{"compound": "blue gold (AuIn2)", "system": "under biaxial strain of -1.5% in the (110) plane", "method": "DFT-HSE06", "theoretical E_g [eV]": 0.00, "experiment": "unstrained AuIn2 (Fm-3m): band gap = 0 eV (a metal, no gap)"}
{"compound": "Al2Co3", "space_group": "R-3m", "method": "PBEsol+DMFT", "theoretical E_g [eV]": 0.00}
{"compound": "Ni2Se", "space_group": "Cmcm", "system": "uniaxial strain ε = +1% along [001]", "method": "DFT-HSE06", "theoretical E_g [eV]": 0.00}
{"compound": "Fe2O4Yb", "space_group": "C2/m", "method": "AK13", "remark": "4f levels left out", "theoretical E_g [eV]": 0.86, "experiment": "Fe2O4Yb (R-3m): optical gap = 0.1 eV (approximate, linear extrapolation of absorption edge, epitaxial film on YSZ, optical absorption)"}
{"compound": "Ge4S3Sn2Te3", "space_group": "P3m1", "method": "GW (G₀W₀@HSE06)", "theoretical E_g [eV]": 0.19}
{"compound": "PdSiSe3", "space_group": "C2/m", "system": "+1% uniaxial strain along [100]", "method": "DFT-HSE06", "theoretical E_g [eV]": 1.87}
{"compound": "HfU2", "space_group": "P6/mmm", "method": "vdW-DF-cx", "theoretical E_g [eV]": 0.00}
{"compound": "FeNi3", "space_group": "Pmmn", "system": "under biaxial strain of -2% in the (001) plane", "method": "DFT-HSE06", "theoretical E_g [eV]": 0.00}
{"compound": "CdHgMg4S6", "space_group": "P1", "method": "GLLB-SC", "theoretical E_g [eV]": 3.91}
{"compound": "ordered Tl2Cd0.5Hg0.5SiS4", "space_group": "P-42m", "method": "GW (G₀W₀@r2SCAN)", "theoretical E_g [eV]": 2.05}
{"compound": "ordered Cs0.5K0.5CuC2", "space_group": "P4/mmm", "system": "under biaxial strain of +1% in the (001) plane", "method": "HSEsol", "theoretical E_g [eV]": 3.03}
{"compound": "Xe", "space_group": "P63/mmc", "system": "at 1.5 GPa", "method": "HSEsol", "theoretical E_g [eV]": 7.30, "experiment": "Xe (Fm-3m) at ambient pressure: band gap = 9.33 eV (limit of the j=3/2 exciton series)"}
{"compound": "Al3La2Pt4Si", "space_group": "P-4m2", "method": "rVV10", "theoretical E_g [eV]": 0.00}
{"compound": "As2BaF8", "space_group": "C2/m", "method": "MN15", "theoretical E_g [eV]": 7.73}
{"compound": "ordered Na0.5Li0.5NbSe2", "space_group": "P-3m1", "method": "DFT-HSE06", "theoretical E_g [eV]": 0.97}
{"compound": "CS2", "space_group": "Pbcn", "method": "HISS", "theoretical E_g [eV]": 4.43}